Relaxed structures from a DFT study of interstitial Ru in MgAl2O4 (Fd-3m)

They can include metastable forms and reference structures, such as a clean host or a free molecule. Learned potentials proposed many of the starting structures, and made any amorphous part.

A periodic cell (Al24Mg12O48Ru, charge +1, atomic moments summing to 1 μB), relaxed in r2SCAN with forces of up to 0.32 eV/Å left:
85
Lattice="-8.0847 -4.0424 4.0424 -4.0424 4.0424 8.0847 -4.0424 8.0847 -4.0424" pbc="T T T"
Al -6.048 8.051 -2.052
Al -3.944 6.089 -2.039
O -5.917 6.053 -1.932
O -9.932 3.926 -0.125
O -4.127 6.194 -0.132
O -5.937 7.983 -0.146
Al -2 1.97 -0.002
Al -8.069 4.106 0.022
Al -6.044 6.145 0.041
O -6.174 4.33 0.138
O -7.976 6.01 0.131
O -3.825 1.831 0.15
Mg -11.068 5.031 1.015
Mg -7.045 9.098 1.008
Mg -7.199 0.814 1.127
O -3.923 0.045 1.902
O -10.13 1.906 1.897
O -2.104 1.857 1.921
O -7.952 4.174 1.915
O -6.157 6.007 1.943
Al -3.991 1.983 2.037
Al -6.045 4.085 2.048
Al -8.056 6.092 2.027
Al -10.092 8.093 2.021
O -5.944 2.113 2.103
O -12.218 3.908 2.1
O -9.976 6.202 2.131
O -8.187 8.01 2.146
O -8.229 -0.225 2.202
O -4.155 3.902 2.152
Mg -5.069 -1.022 3.029
Mg -9.044 3.025 3.033
Mg -4.988 7.06 3.04
O -4.158 2.094 3.934
O -5.967 3.901 3.943
O -8.165 6.189 3.916
O -8.18 -1.98 3.959
O -9.982 -0.162 3.953
Al -12.099 4.04 4.007
Al -10.07 6.031 3.991
Al -7.991 8.097 4.015
Al -8.09 -0.06 4.079
O -7.964 1.869 4.136
Al -6.064 1.999 4.054
Al -4.047 3.998 4.052
O -10.197 4.139 4.106
O -11.989 5.946 4.115
O -9.955 7.986 4.053
O -6.085 8.199 4.148
O -7.899 10.006 4.132
O -6.176 0.093 4.151
Mg -11.221 9.216 4.919
Mg -11.163 0.939 5
Mg -7.1 5.048 5.071
O -12.003 4.147 5.919
O -10.196 5.93 5.858
O -7.89 8.231 5.914
O -7.954 0.087 5.971
O -6.181 1.891 5.968
Al -8.112 2 6.021
Al -10.116 3.972 6.018
O -3.905 4.095 5.956
Al -12.116 6.038 6.006
O -10.029 2.071 6.109
Al -6.059 8.027 6.094
Al -14.126 8.067 6.055
O -8.232 3.904 6.15
O -5.943 6.109 6.185
O -13.976 6.176 6.166
O -12.096 7.979 6.165
Mg -9.686 7.874 6.33
Mg -9.091 -1.042 7.048
Mg -5.028 2.996 7.068
O -8.264 2.133 7.895
Ru -9.892 6.174 7.947
Al -10.141 1.952 8.042
O -10.08 3.799 7.958
O -12.14 6.186 7.953
Al -8.088 4.009 8.061
Al -14.092 6.058 8.082
O -10.195 0.063 8.195
O -12.025 1.847 8.209
O -6.159 4.068 8.196
O -10.2 1.863 9.992
Al -12.132 1.938 10.129

A periodic cell (Al24Mg12O48Ru), relaxed in r2SCAN with forces of up to 0.28 eV/Å left:
85
Lattice="-8.0847 -4.0424 4.0424 -4.0424 4.0424 8.0847 -4.0424 8.0847 -4.0424" pbc="T T T"
Al -4.049 6.089 -2.029
Al -6.03 8.096 -2.035
O -5.921 6.179 -1.931
Mg -5.063 3.035 -0.79
O -4.13 6.169 -0.151
O -10.046 3.962 -0.114
O -5.94 7.981 -0.146
Al -2.005 1.999 -0.027
Al -8.126 4.064 0.004
Al -6.057 6.08 -0.049
O -3.887 1.847 0.118
O -6.226 4.192 0.085
O -7.982 5.98 0.061
Mg -7.083 1.022 0.912
Mg -7.03 9.133 0.946
Mg -11.143 5.083 0.963
O -6.086 5.952 1.77
O -3.89 0.08 1.907
O -2.104 1.899 1.882
O -7.997 4.202 1.901
O -10.285 1.904 1.975
Al -4.021 1.998 1.985
O -5.943 2.14 2.029
Al -6.055 4.069 1.96
Al -8.005 6.096 1.953
O -9.99 6.268 1.998
O -8.178 8.03 2.037
O -8.195 -0.108 2.082
O -4.119 3.911 2.059
O -12.19 3.973 2.156
Mg -5.066 -1.015 2.973
Mg -9.139 3.111 3.048
Mg -5.174 7.019 3.079
O -7.553 6.261 3.7
Al -10.498 6.485 3.69
O -10.094 8.26 3.666
O -5.908 3.905 3.822
O -8.191 -1.887 3.902
O -10.022 -0.125 3.893
Al -6.086 2.044 3.915
O -4.14 2.118 3.861
Al -8.032 8.093 3.941
Al -8.109 0.026 3.966
O -6.183 0.156 4.031
Al -4.033 4.023 3.995
O -8.007 1.932 4.093
Al -12.137 4.045 4.081
O -12.136 6.006 4.16
O -6.131 8.298 4.165
O -7.988 9.996 4.175
O -10.192 4.216 4.308
Mg -11.105 1.028 5.02
Mg -6.88 4.913 5.072
Ru -9.002 5.989 5.137
Mg -11.105 9.087 5.09
O -6.167 1.988 5.799
O -7.975 0.115 5.868
Al -6.005 0.134 5.871
O -3.966 4.122 5.924
O -8.031 8.024 5.883
Al -8.082 2.01 6.04
O -12.119 4.109 5.964
Al -6.067 8.061 6.029
O -10.001 2.091 6.188
O -8.133 3.852 6.239
Al -10.201 3.969 6.213
Al -12.189 6.037 6.185
O -14.076 6.181 6.199
O -5.911 6.154 6.166
O -12.254 7.955 6.182
O -10.436 5.786 6.614
Mg -9.174 -0.94 6.992
Mg -5.063 2.977 7.051
O -8.185 2.055 7.981
Al -10.091 1.962 8.107
O -9.973 3.798 8.08
Al -8.056 3.972 8.102
Al -14.183 6.104 8.135
O -12.361 6.233 8.089
O -10.234 0.082 8.194
O -12.027 1.882 8.174
O -6.124 4.122 8.195
O -10.229 1.86 10.003
Al -10.135 -0.023 10.111
Al -12.119 2.013 10.081

A periodic cell (Al24Mg12O48Ru, atomic moments summing to 1.9 μB), relaxed in r2SCAN with forces of up to 0.26 eV/Å left:
85
Lattice="-8.0847 -4.0424 4.0424 -4.0424 4.0424 8.0847 -4.0424 8.0847 -4.0424" pbc="T T T"
Al -4.043 6.087 -2.028
O -5.955 6.176 -1.964
O -4.191 6.163 -0.156
O -6.003 7.967 -0.164
O -10.043 3.981 -0.136
Al -6.087 6.054 -0.076
Al -2.007 2.04 -0.023
Al -8.125 4.07 -0.003
O -3.903 1.895 0.099
O -6.23 4.164 0.067
O -7.988 5.97 0.063
Mg -7.073 1.045 0.897
Mg -11.165 5.055 0.951
Mg -7.052 9.123 0.966
O -6.084 5.933 1.754
O -3.917 0.096 1.876
O -2.12 1.908 1.875
Al -6.049 4.049 1.948
O -7.978 4.203 1.911
Al -2.023 0.004 1.979
Al -10.077 0.069 2.021
O -10.242 1.996 1.964
Al -4.031 2.01 1.975
O -5.941 2.128 2.049
Al -7.977 6.095 1.969
O -9.978 6.196 2.001
O -8.161 -0.067 2.106
O -4.117 3.917 2.06
O -12.254 3.969 2.131
O -8.182 8.015 2.068
Mg -5.058 -1.006 2.982
Mg -9.105 3.125 3.08
Mg -5.233 7.009 3.1
Al -10.486 6.161 3.691
O -7.48 6.313 3.727
O -5.892 3.882 3.82
O -10.011 8.007 3.804
O -8.181 -1.874 3.908
O -9.982 -0.082 3.925
Al -6.054 2.019 3.95
O -4.128 2.118 3.868
Al -8.078 0.029 3.998
Al -4.022 4.029 3.98
Al -7.992 8.121 3.994
O -6.161 0.139 4.089
O -7.972 1.935 4.131
Al -12.236 3.997 4.074
O -10.381 4.117 4.202
O -12.17 5.972 4.173
O -6.105 8.34 4.191
O -7.986 10.024 4.156
Mg -11.131 1.045 5.004
Mg -11.105 9.056 5.04
Mg -6.734 4.91 5.104
Ru -8.883 5.819 5.151
O -7.948 0.107 5.916
O -6.149 1.947 5.875
O -3.979 4.161 5.913
Al -6.01 0.071 5.96
Al -8.074 2.019 6.042
O -12.19 4.1 5.974
O -7.951 8.231 5.959
O -10.006 2.109 6.169
O -8.125 3.89 6.198
Al -10.314 3.957 6.18
Al -12.225 6.042 6.17
O -14.1 6.201 6.191
O -5.901 6.229 6.181
O -12.262 7.963 6.162
O -10.463 5.782 6.541
Mg -9.167 -0.956 7.004
Mg -5.045 3.013 7.058
Mg -9.094 7.119 7.179
O -8.172 2.079 7.952
O -9.985 3.813 8.039
Al -10.091 1.978 8.093
Al -8.075 4.015 8.073
Al -14.179 6.138 8.137
O -12.354 6.249 8.066
O -10.231 0.102 8.183
O -12.035 1.898 8.17
O -6.148 4.158 8.158
O -10.225 1.885 9.987
Al -10.134 -0.003 10.098
Al -12.109 2.06 10.083

A periodic cell (Al24Mg12O48Ru, charge -1, atomic moments summing to 0.9 μB), relaxed in r2SCAN with forces of up to 0.31 eV/Å left:
85
Lattice="-8.0847 -4.0424 4.0424 -4.0424 4.0424 8.0847 -4.0424 8.0847 -4.0424" pbc="T T T"
Ru -5.567 7.109 -3.016
Al -3.887 5.94 -1.733
O -5.719 5.528 -1.606
Al -2.064 2.087 -0.074
O -10.007 3.958 -0.116
Al -8.111 4.055 0.035
O -4.006 2.035 0.09
O -7.974 5.964 0.112
Al -6.05 5.988 0.108
O -4.114 6.164 0.13
O -5.99 7.99 0.052
O -6.238 4.076 0.289
Mg -7.064 1.07 1.011
Mg -11.224 4.976 1.025
Mg -7.136 9.157 1.17
O -10.16 1.875 1.888
O -2.271 2.078 1.937
O -4.23 0.341 1.978
Al -4.215 2.187 1.96
O -8.07 4.196 1.965
O -6.239 5.966 1.983
Al -8.156 6.072 2.032
O -8.14 -0.077 2.135
Al -6.177 4.092 2.134
O -10.064 6.165 2.126
O -8.264 7.933 2.092
O -6.064 2.221 2.206
O -4.24 4.008 2.193
Al -2.481 0.349 2.442
O -11.904 3.783 2.357
Mg -5.028 7.066 3.007
Mg -5.111 -1.008 3.075
Mg -9.168 3.065 3.065
O -7.883 9.922 3.834
O -8.223 -1.882 3.945
O -10 -0.07 3.904
O -8.216 6.193 3.939
O -10.02 7.966 3.929
Al -8.107 0.022 4.047
O -4.18 2.171 3.985
O -5.983 3.964 4.022
Al -8.072 8.1 4.007
Al -6.117 2.029 4.067
Al -12.085 4.037 4.133
Al -4.046 4.089 4.063
Al -10.118 6.079 4.056
O -6.112 8.209 4.08
O -6.221 0.119 4.168
O -8.03 1.928 4.16
O -10.186 4.197 4.243
O -12.031 5.959 4.162
Mg -7.104 5.104 5.134
Mg -11.099 9.144 5.073
Mg -11.063 0.947 5.161
O -6.234 1.887 5.927
O -3.875 4.215 5.924
O -7.833 8.153 5.902
O -8.027 0.127 5.957
O -12.007 4.21 6.006
O -10.229 6.027 5.976
Al -6.121 -0.013 6.076
Al -8.129 2.052 6.07
O -8.27 3.949 6.145
Al -10.112 4.093 6.102
Al -12.114 6.115 6.075
O -13.986 6.238 6.126
O -5.892 6.271 6.078
O -10.025 2.157 6.199
O -12.229 8.02 6.188
Mg -5.027 3.041 6.825
Mg -9.166 7.277 7.026
Mg -9.092 -0.978 7.109
O -6.279 4.367 7.641
O -8.245 2.152 7.968
O -10.011 3.977 7.985
Al -14.151 6.076 8.037
O -12.252 6.205 7.982
Al -10.112 2.065 8.089
Al -8.084 4.086 8.064
O -10.214 0.151 8.183
O -12 1.948 8.193
O -10.207 1.941 9.996
Al -14.062 4.047 10.013
Al -10.074 0.044 10.101
Al -12.108 2.059 10.108

A periodic cell (Al24Mg12O48Ru, charge -2), relaxed in r2SCAN with forces of up to 0.39 eV/Å left:
85
Lattice="-8.0847 -4.0424 4.0424 -4.0424 4.0424 8.0847 -4.0424 8.0847 -4.0424" pbc="T T T"
Al -4.032 6.038 -2.021
Al -5.939 8.118 -2.038
O -5.913 6.193 -1.902
Ru -9.041 5.379 -0.273
O -5.74 8.073 -0.165
O -4.11 6.151 -0.114
Al -1.959 2.056 -0.001
Al -6.136 6.159 -0.032
O -3.842 1.958 0.1
O -6.017 4.101 0.144
O -7.78 6.997 0.097
Al -7.8 3.727 0.28
Mg -7.163 8.854 0.893
Mg -7.098 1.092 1.046
Mg -11.067 5.105 1.036
O -3.75 0.176 1.822
Al -8.267 6.243 1.825
O -10.213 1.888 1.876
O -2.026 1.983 1.916
O -6.264 5.911 1.881
Al -10.09 0.011 2.015
Al -3.915 2.036 2.039
O -7.639 3.418 2
O -12.137 3.888 2.083
O -4.124 3.937 2.138
Al -5.972 4.036 2.057
O -8.192 -0.05 2.156
O -5.742 1.87 2.206
O -10.183 6.334 2.277
O -8.303 8.084 2.266
Mg -5.173 -0.497 2.842
Mg -5.112 7.078 2.973
Mg -9.109 2.965 3.051
O -8.18 -1.853 3.933
O -9.98 -0.069 3.939
O -5.911 3.931 3.931
O -8.236 6.153 3.903
O -4.088 2.156 3.97
Al -12.027 3.996 4.001
Al -4.034 4.078 4.035
Al -8.09 0.044 4.109
Al -6.044 2.046 4.095
O -11.97 5.831 4.107
Al -10.126 6.098 4.084
O -10.042 8.027 4.088
Al -8.143 8.064 4.09
O -7.985 1.943 4.236
O -10.148 4.129 4.166
O -6.199 8.148 4.154
O -8.031 9.918 4.194
O -6.235 0.195 4.274
Mg -7.058 5.079 5.012
Mg -11.086 1.032 5.079
Mg -11.239 9.144 5.215
O -12.398 7.729 5.698
O -11.984 4.092 5.94
O -3.961 4.214 5.874
O -8.027 0.195 6.04
O -6.178 1.999 6.018
O -10.223 5.94 5.969
Al -12.21 5.969 5.962
Al -14.193 7.92 5.959
O -7.944 8.162 5.979
Al -8.08 2.079 6.108
Al -10.09 4.071 6.081
O -14.134 5.978 6.095
Al -6.136 0.096 6.204
O -9.988 2.187 6.198
O -8.168 3.994 6.187
O -5.934 6.202 6.16
Mg -9.042 7.03 7.048
Mg -4.932 3.059 7.094
Mg -9.023 -0.984 7.218
O -14.474 7.792 7.782
O -12.29 6.083 7.858
O -8.192 2.202 7.997
O -9.968 4.02 7.991
Al -14.243 5.997 8.005
O -10.279 0.184 8.133
Al -10.118 2.095 8.091
Al -8.006 4.093 8.069
O -12.051 1.975 8.154
O -6.069 4.203 8.163
O -10.258 2.097 9.94
Al -12.112 2.071 10.095

A periodic cell (Al24Mg12O48Ru, charge -2), relaxed in r2SCAN with forces of up to 0.30 eV/Å left:
85
Lattice="-8.0847 -4.0424 4.0424 -4.0424 4.0424 8.0847 -4.0424 8.0847 -4.0424" pbc="T T T"
Al -3.991 6.07 -2.08
O -5.88 6.161 -2.01
O -4.083 6.164 -0.175
O -5.841 7.936 -0.228
Al -2.084 1.954 -0.051
O -9.951 4 -0.107
Al -6.023 6.083 -0.1
Al -8.04 4.097 -0.041
O -6.121 4.215 0.011
O -3.957 1.862 0.063
O -7.921 5.967 0.088
Mg -7.15 1.002 0.977
Mg -11.066 5.2 0.956
Mg -6.664 8.993 1.12
O -3.852 -0.003 1.786
O -2.102 1.814 1.786
O -6.058 5.954 1.82
Al -1.957 -0.038 1.879
O -10.168 1.931 1.896
O -6.113 2.311 1.874
Al -5.981 4.122 1.894
O -7.941 4.2 1.889
Al -10.081 0.006 2.023
Al -8.027 6.077 2.021
O -12.142 3.938 2.052
O -4.123 3.871 2.14
O -8.198 -0.108 2.177
Al -4.037 1.86 2.192
O -9.932 6.119 2.249
O -7.827 7.869 2.239
Mg -5.034 -0.961 3.023
Mg -9.119 3.092 2.994
Mg -5.052 7.058 3.034
Al -6.365 2.258 3.674
O -5.952 4.025 3.842
O -8.328 -2.002 3.894
O -10.054 -0.137 3.906
O -3.321 2.289 3.935
Al -12.081 4.043 3.97
O -8.123 6.114 3.984
O -9.916 7.865 4.008
Al -8.002 8.049 4.043
Al -8.178 -0.116 4.107
Al -3.96 4.002 4.061
O -12.015 5.961 4.141
Al -10.035 6.025 4.086
O -7.904 9.978 4.12
O -8.066 1.888 4.18
O -10.214 4.141 4.174
O -6.06 8.23 4.188
O -6.432 -0.485 4.381
Ru -4.875 0.956 4.506
Mg -11.078 9.184 4.858
Mg -11.132 0.974 5.047
Mg -7.058 4.999 5.097
O -12.078 4.183 5.923
O -3.927 4.154 5.947
O -7.924 8.195 5.936
O -8.237 0.031 6.018
O -10.21 5.932 5.963
Al -12.081 6.138 6.049
Al -10.157 4.031 6.075
O -5.979 6.185 6.13
O -12.169 8.054 6.132
Al -6.335 -0.068 6.209
Al -8.223 1.955 6.163
O -10.103 2.151 6.181
O -8.255 3.893 6.152
O -13.941 6.27 6.223
O -6.513 1.721 6.601
Mg -5.033 2.863 6.906
Mg -9.067 7.069 7.047
Mg -9.364 -1.129 7.18
O -10.084 3.973 7.949
Al -8.093 4.025 8.044
O -12.2 6.244 7.955
Al -10.183 2.09 8.143
O -8.384 2.191 8.061
O -6.16 4.089 8.051
Al -14.101 6.115 8.086
O -10.146 0.27 8.247
O -12.052 1.923 8.218
Al -10.069 0.079 10.11
Al -12.163 1.998 10.127
O -10.278 1.971 10.055

A periodic cell (Al24Mg12O48Ru), relaxed in r2SCAN with forces of up to 0.32 eV/Å left:
85
Lattice="-8.0847 -4.0424 4.0424 -4.0424 4.0424 8.0847 -4.0424 8.0847 -4.0424" pbc="T T T"
Al -4.027 6.087 -2.027
Al -6.005 8.12 -2.043
O -5.932 6.184 -1.899
Ru -8.729 5.144 -0.655
O -5.827 8.046 -0.162
O -4.106 6.197 -0.118
Al -1.994 2.045 0
Al -6.022 6.142 0.004
O -3.89 1.942 0.098
O -5.959 4.117 0.245
O -7.868 6.701 0.214
Al -7.669 3.619 0.41
Mg -11.059 5.074 0.942
Mg -7.162 8.911 0.919
Mg -7.048 0.908 1.034
O -3.875 0.182 1.857
O -10.197 1.942 1.888
O -2.094 1.949 1.9
O -6.162 5.989 1.919
Al -10.107 0.026 2.037
Al -3.997 2.054 2.007
O -5.95 2.126 2.132
O -12.175 3.941 2.083
O -7.837 4.116 2.119
Al -5.939 4.121 2.144
Al -8.077 6.144 2.057
O -9.979 6.184 2.149
Al -10.124 8.12 2.077
O -8.227 -0.06 2.163
O -4.106 3.949 2.169
O -8.243 8.047 2.254
Mg -5.179 -0.668 2.904
Mg -5.058 7.137 3.022
Mg -9.114 3.018 3.087
O -8.19 -1.877 3.926
O -9.999 -0.079 3.948
O -4.158 2.118 3.924
O -5.914 3.949 3.976
Al -12.069 4.057 4
Al -4.046 4.07 4.036
O -8.199 6.197 3.973
O -10.04 7.984 3.991
Al -8.106 0.029 4.081
Al -6.076 2.053 4.084
O -11.988 5.931 4.111
Al -10.107 6.087 4.054
Al -8.123 8.099 4.096
O -6.226 0.181 4.207
O -7.985 1.942 4.192
O -10.182 4.177 4.164
O -6.191 8.179 4.18
O -8.011 9.974 4.177
Mg -11.107 1.034 5.066
Mg -7.058 5.077 5.06
Mg -11.181 9.116 5.106
O -11.986 4.137 5.932
O -3.973 4.169 5.897
O -12.434 7.82 5.876
O -7.985 0.135 5.989
O -6.182 1.948 5.987
Al -12.167 5.998 5.995
O -10.236 5.985 5.969
O -7.96 8.22 5.983
Al -8.081 2.046 6.089
Al -10.087 4.068 6.06
O -14.093 5.98 6.117
O -9.988 2.16 6.174
O -8.177 3.965 6.168
O -5.951 6.202 6.179
Mg -9.079 -1.002 7.099
Mg -5.027 3.04 7.087
Mg -9.036 7.06 7.051
O -14.325 7.821 7.774
O -9.962 3.983 7.94
O -8.199 2.165 7.977
Al -14.211 5.998 8.041
O -12.235 6.056 7.972
Al -10.121 2.064 8.069
Al -8.045 4.071 8.061
O -10.272 0.126 8.151
O -12.057 1.941 8.152
O -6.136 4.177 8.182
O -10.314 2.142 9.895
Al -10.249 -0.244 9.96
Al -12.14 2.064 10.088

A periodic cell (Al24Mg12O48Ru, charge +4, atomic moments summing to 1.9 μB), relaxed in r2SCAN with forces of up to 0.35 eV/Å left:
85
Lattice="-8.0847 -4.0424 4.0424 -4.0424 4.0424 8.0847 -4.0424 8.0847 -4.0424" pbc="T T T"
Al -5.962 8.025 -2.056
Al -3.965 6.014 -2.042
O -5.843 6.152 -1.9
O -9.868 3.911 -0.154
Al -2.018 1.94 -0.054
O -4.063 6.112 -0.119
O -5.871 7.959 -0.122
O -7.92 5.936 -0.04
Al -5.925 6.026 0.005
O -3.959 1.837 0.09
Al -8.003 3.99 0.056
O -6.13 4.125 0.112
Mg -7.028 0.956 0.971
Mg -11.048 4.977 0.963
Mg -6.998 9.064 1.005
O -2.216 1.751 1.821
O -3.929 -0.116 1.895
O -10.134 1.865 1.894
O -7.93 4.166 1.912
O -6.099 5.932 1.87
Al -4.069 1.941 1.996
Al -6.005 4.001 2.018
Al -7.949 6.06 1.966
Al -9.997 8.128 1.995
O -8.127 -0.181 2.101
O -5.947 2.058 2.145
O -12.152 3.929 2.141
O -4.098 3.857 2.136
O -9.895 6.168 2.062
O -8.145 7.953 2.112
Mg -9.015 2.962 3.007
Mg -4.98 7.015 3.031
Mg -5.226 -0.913 3.151
O -8.144 -1.957 3.942
O -4.125 2.048 3.916
O -5.929 3.882 3.918
O -8.011 6.184 3.892
O -9.954 8.04 3.937
O -9.944 -0.192 3.951
Al -8.093 -0.053 3.955
Al -12.088 3.929 4.028
Al -4.033 3.965 4.034
Ru -9.988 6.002 4.027
Al -7.958 8.111 4.036
Al -6.06 2.011 4.05
O -12.041 6.119 4.15
O -6.073 8.173 4.125
O -7.88 9.986 4.137
O -6.263 0.106 4.245
O -7.992 1.817 4.198
O -10.195 4.012 4.168
Al -11.765 8.182 4.15
Mg -11.069 0.941 5.047
Mg -7.011 4.98 5.078
O -11.963 4.129 5.92
O -3.865 4.092 5.934
O -7.895 8.151 5.921
O -6.153 1.898 5.952
Al -8.046 1.99 6.049
O -10.169 5.881 5.976
O -12.107 7.988 5.963
Mg -11.738 9.947 5.955
Al -10.07 3.917 6.091
Al -12.113 5.983 6.099
Al -14.139 8.014 6.069
O -9.937 2.033 6.201
O -8.167 3.85 6.185
O -13.96 6.15 6.168
O -5.903 6.121 6.162
O -7.899 0.043 6.3
Mg -9.311 -1.197 6.884
Mg -5.009 2.976 7.082
Mg -9.039 7.094 7.061
O -12.142 6.175 7.937
O -9.938 3.828 7.978
O -8.112 1.916 8.051
Al -10.106 1.958 8.077
Al -8.047 4.026 8.057
Al -14.074 6.031 8.088
O -10.038 0.034 8.191
O -11.951 1.819 8.194
O -6.163 4.079 8.16
O -10.077 1.845 9.998
Al -12.098 1.952 10.097
Al -14.091 3.991 10.076

A periodic cell (Al24Mg12O48Ru, charge +1, atomic moments summing to 1 μB), relaxed in r2SCAN with forces of up to 0.38 eV/Å left:
85
Lattice="-8.0847 -4.0424 4.0424 -4.0424 4.0424 8.0847 -4.0424 8.0847 -4.0424" pbc="T T T"
Al -4.126 6.093 -2.004
O -6.025 6.204 -1.892
O -4.197 6.239 -0.111
O -6.022 8.017 -0.078
Al -2.1 2.059 -0.018
O -10.014 3.965 -0.026
Al -8.046 4.102 0.014
Al -6.088 6.114 0.018
O -3.993 1.919 0.114
O -6.14 4.206 0.108
O -7.991 5.983 0.149
Mg -6.955 0.922 0.878
Mg -11.351 5.2 0.917
Mg -7.105 9.124 1.063
O -3.991 0.135 1.905
O -10.268 1.867 1.929
O -2.177 1.943 1.899
O -7.804 4.2 1.912
O -6.145 6.015 1.929
Al -2.109 0.03 2.04
Al -4.07 2.036 2.023
Al -5.986 4.12 2.029
O -8.221 0.058 2.12
O -6.066 2.139 2.15
O -4.145 3.94 2.132
O -12.398 3.998 2.126
Al -8.054 6.1 2.06
Ru -10.017 3.94 2.239
O -10.02 6.159 2.173
O -8.229 7.991 2.163
Mg -8.312 2.314 2.414
Mg -5.061 -0.999 3.057
Mg -5.074 7.105 3.08
O -8.284 -1.819 3.844
O -10.05 -0.091 3.917
O -4.167 2.132 3.934
O -5.926 3.939 3.952
O -8.228 6.198 3.957
O -10.031 7.985 3.959
Al -8.12 0.021 4.081
Al -6.04 2.016 4.11
Al -12.206 4.095 4.093
Al -4.048 4.05 4.066
Al -10.143 6.102 4.124
Al -8.128 8.105 4.065
O -6.187 0.09 4.188
O -7.945 1.888 4.208
O -12.072 6 4.206
O -6.219 8.22 4.167
O -8.017 10.031 4.177
O -10.318 4.219 4.271
Mg -11.135 1.068 5.018
Mg -7.118 5.028 5.022
Mg -11.148 9.093 5.081
O -7.994 0.078 5.972
O -6.177 1.905 5.988
O -12.06 4.194 6.031
O -3.949 4.173 5.991
O -10.258 5.978 6.029
O -8.032 8.223 5.958
Al -6.088 0.007 6.096
Al -8.104 2.02 6.07
Al -10.116 4.02 6.068
Al -12.153 6.083 6.107
O -5.993 6.206 6.131
Al -6.141 8.077 6.069
O -10.006 2.105 6.184
O -8.199 3.923 6.177
O -14.06 6.207 6.234
O -12.267 7.991 6.233
Mg -9.147 -1.003 7.094
Mg -5.096 3.055 7.096
Mg -9.111 7.106 7.081
O -9.961 3.868 7.939
O -8.195 2.111 7.978
Al -10.099 1.996 8.082
Al -8.088 4.031 8.067
Al -14.21 6.065 8.095
O -12.258 6.212 8.121
O -10.238 0.112 8.236
O -12.022 1.933 8.212
O -6.213 4.194 8.188
O -10.244 1.937 10.02
Al -10.13 0.028 10.139
Al -12.165 2.052 10.077
